C2N2Se2 (P212121); r2SCAN+rVV10; bulk modulus B0 11 GPa
Sc3Se3S (Cm); r2SCAN+rVV10; enthalpy of formation -2.01 eV per atom
Si3As4 (P-43m); r²SCAN; enthalpy of formation -0.05 eV per atom
MgB4ON4 (P3m1); r²SCAN; calculated density 3.55 g/cm³; E_compound − E_competing phases 263 meV per atom; cohesive energy per atom 6.28 eV per atom
Zn2PN3 (Cc); r²SCAN; computed bandgap 3.00 eV; vs experiment: Zn2PN3 (Cmc21): band gap 3.8 eV (powder, 295 K, diffuse reflectance)
Ba4ZnScRuMoO12 (Pmmn); r2SCAN+U+rVV10; magnetic moment per atom 0.00 μ_B/atom
Be2Al6O11 (P21); HSE; computed bandgap 7.30 eV
In2Ge2Te5 (P1); r2SCAN+rVV10; magnetic moment per atom 0.00 μ_B/atom
Mn3Sc2In6Al13O36 (Cm); HSE; computed bandgap 2.37 eV
Ba2AlAtO6 (Fm-3m); AFQMC on cohesion (with the RPA's size correction); atomisation energy per atom calculated with AFQMC 4.82 eV per atom; proportion of the cohesion energy arising from correlation effects 50 %
LiFe(O2)2 (P42/n); r2SCAN+U; calculated density 2.60 g/cm³; E_compound − E_competing phases 427 meV per atom
CuFeO(AsO4) (Pnma); r²SCAN; magnetic moment per atom 0.00 μ_B/atom